- CsKZrF6 (P312): GGA-PBEsol (remark: doubtful) lattice parameter c 5.817 angstrom
- Zn2Ge (Fm-3m): HISS calculated E_gap 0.00 eV
- chalcopyrite AGS (I-42d), -3% (001) biaxial strain: optB88-vdW E_strain 7.148 meV/atom, average in-plane stress (tensile positive) -1.756 GPa
- CaCdBi2S4Br2 (C2/m): r2SCAN+rVV10 formation enthalpy -1.19 eV/atom
- CaAlInO4 (P21/m): r²SCAN static dielectric constant ε_0 12.4
- boron iodide (P6_3/m), external pressure of 2 GPa: HSE06+D3 cell volume per atom 33.9 Å³ per atom; vs lab value: BI3 (P63/m) at ambient pressure: volume 38.96 Å³/atom (diffraction)
- TaCrSrBaO6 (F-43m), external pressure of 2 GPa: r²SCAN (remark: not the ground state) net magnetic moment μ 0.30 Bohr magnetons per atom
- ZnMg3Cd2S6 (Cm): WC cell volume per atom 23.2 Å³ per atom